According to optB88-vdW, hexagonal WSi₂ in P6₂22 has a calculated band-gap energy of 0.00 eV. Experimentally, WSi2 (hexagonal, P6222) has a band gap of 0.4 eV (film, thermal gap from intrinsic region above 800 K, metastable phase, sheet resistivity vs temperature).
At the HSE12s level, AlCsTe₂ in C2/c shows a calculated band-gap energy of 2.77 eV.
According to r²SCAN, TlSbF₆ in R3̄m (+1.5% shear deformation between [11̄00] and [112̄0]) (remark: without LO-TO splitting) has a highest phonon wavenumber at q = 0 (without LO–TO splitting) of 628 cm-1.
According to r2SCAN+rVV10, Fe₂Pb₂OS₂F₂ in I4/mmm has a magnetic moment per atom of 0.89 μB/atom.
At the r²SCAN level, La₃SbTe₂ in Immm shows a heat of formation of -1.77 eV/atom.
According to r²SCAN, ordered NbAs₀.₅P₀.₅ in Pc has a volumetric mass density of 7.233 g/cm3, an average nearest-neighbor distance of 2.565 angstrom, an a of 4.808 angstrom, a lattice constant b of 4.807 angstrom, a unit-cell edge length c of 6.274 angstrom and a ∠(a, c) of the conventional cell of 112.5 °.
At the GGA-PBEsol level, ordered Ga₀.₅Al₀.₅P₀.₇₅Sb₀.₂₅ in Cmm2 shows a V/N of 22.2 Å³/atom.
According to SevenNet-l3i5 (machine-learned potential), Pb₃S₂Se in P4/mmm (remark: without LO-TO splitting) has a highest phonon wavenumber at q = 0 (without LO–TO splitting) of 198 cm-1.
At the PET-OMAD-S+D3(BJ) (machine-learned potential) level, ordered Mg₀.₄Zn₀.₆O in I4/mmm (+2% equibiaxial strain in (001)) shows a mean κ_lat (T = 300 K) of 8.994 W m⁻¹ K⁻¹, a κ_lat ⊥ c at 300 K of 9.283 W m⁻¹ K⁻¹ and an average lattice thermal conductivity of the isotopically pure crystal at 300 K of 9.089 W m⁻¹ K⁻¹.
According to PET-OMat-S (machine-learned potential), ScMg₄Sr in F4̄3m has a heat of formation of 0.01 eV/atom.
At the LDA level, rocksalt CaTe shows a bulk modulus B of 45 GPa. When CaTe (Fm-3m) is measured, the bulk modulus is 42 GPa (powder).
At the HSE06 level, Mg₂CuPd in P4/mmm shows a bulk modulus B of 82 GPa.
At the r²SCAN level, ordered AlP₀.₅Sb₀.₅ in Pmc2₁ (at a pressure of 4 GPa) shows a lowest zone-center optical phonon frequency (negative if imaginary) of 53.13 cm-1, a mean κ_lat (T = 300 K) of 33.18 W m⁻¹ K⁻¹ and an average lattice thermal conductivity of the isotopically pure crystal at 300 K of 33.69 W m⁻¹ K⁻¹.
At the r2SCAN+rVV10 level, GeClBr in C2/m shows an a of 12.18 angstrom, a lattice constant b of 3.904 angstrom, a unit-cell edge length c of 7.422 angstrom, a volumetric mass density of 3.595 g/cm3, an average nearest-neighbor distance of 2.461 angstrom and a ∠(a, c) of the conventional cell of 100.2 °.
At the r²SCAN level, Pd₄V₅Ta in Cmmm shows a near-Fermi-level density of states (DOS, window half-width ≈ 0.4 eV) of 0.905 states/eV per atom, an ω_max(Γ) of the simulation cell of 280.4 cm-1 and a formation energy referenced to the I4/mmm phases of Ta₃Pd₂ and V₃Pd₂ of 52.22 meV per atom.
At the GGA-PBEsol level, NiIr₂Zr in P4/mmm shows a heat of formation of -0.62 eV/atom.
According to rev-vdW-DF2, Nb₇Hf₂ in C2/m has a near-Fermi-level density of states (DOS, window half-width ≈ 0.4 eV) of 1.376 states/eV per atom.
At the r²SCAN level, InAu₃ in I4/mmm shows a phonon contribution to the basal-plane electrical resistivity at 300 K of 11.41 uOhm cm, a c-axis ρe-ph at 300 K of 13.37 uOhm cm, an electron-phonon coupling constant λ of 0.639 and an average distance an electron travels between collisions at 300 K of 8.259 nm.
At the MACE-MPA-0 (machine-learned potential) level, LiCaCoH6 in F-43m shows a V/N of 8.7 Å³/atom.
According to GGA-PBEsol, inverse spinel SnCd₂O₄ in Imma (remark: without LO-TO splitting) has a highest phonon wavenumber at q = 0 (without LO–TO splitting) of 592 cm-1.
At the HSE06+D3(BJ) level, SbP₃O₄F₄ in P1 (using the AsP₃O₄F₄ cell parameters) (remark: doubtful: it relaxed to a cell whose proportions differ from the given one's by over 8%) shows a calculated Eg (direct) of 4.801 eV.
According to HSE06, SrHfSe3 in P-1 has a calculated Eg (direct) of 1.161 eV.
At the r²SCAN level, SnZnCa in P6₃mc (at a pressure of 1.5 GPa) shows a volume strain εV of -2.752 %.
At the GGA-PBEsol level, SiGe7 in Pmm2 (remark: without LO-TO splitting) shows a highest phonon wavenumber at q = 0 (without LO–TO splitting) of 385 cm-1.
At the HSE06 level, LaLuTa2O8 in C2 shows a calculated band-gap energy of 5.70 eV.
At the GGA-PBEsol level, Ga₄La₄O₄Se₃S₅ in Pm shows a bulk modulus B of 81 GPa.
At the r²SCAN level, ordered KLu₂Ta₀.₅Nb₀.₅O₆ in Cm shows a volumetric mass density of 7.692 g/cm3, an average nearest-neighbor distance of 2.066 angstrom, an a of 12.14 angstrom, a lattice constant b of 5.493 angstrom, a unit-cell edge length c of 8.368 angstrom and a ∠(a, c) of the conventional cell of 105.8 °.
According to B3LYP, KSbTe2 in P4mm has a V/N of 42.1 Å³/atom.
According to r²SCAN, ordered Si₀.₅Ge₀.₅ in Imm2 (-0.8% equibiaxial strain in (001)) has a lowest zone-center optical phonon frequency (negative if imaginary) of 107.4 cm-1.
At the HSE06 level, Ga₂AuLa₃ in P4/mmm (remark: doubtful) shows a near-Fermi-level density of states (DOS, window half-width ≈ 0.2 eV) of 0.696 states/eV per atom.
According to LDA, SnGe2SiO8 in C2/m has a heat of formation of -2.25 eV/atom.
At the r2SCAN+D3(BJ) level, Ag2Br3Cl in Pm shows a near-Fermi-level density of states (DOS, window half-width ≈ 0.2 eV) of 0.706 states/eV per atom, an arithmetic mean of the Voigt and Reuss shear moduli of 8.37 GPa, an aggregate Young's modulus Y (VRH) of 22.33 GPa and a Poisson's ratio νH in the Hill approximation of 0.334.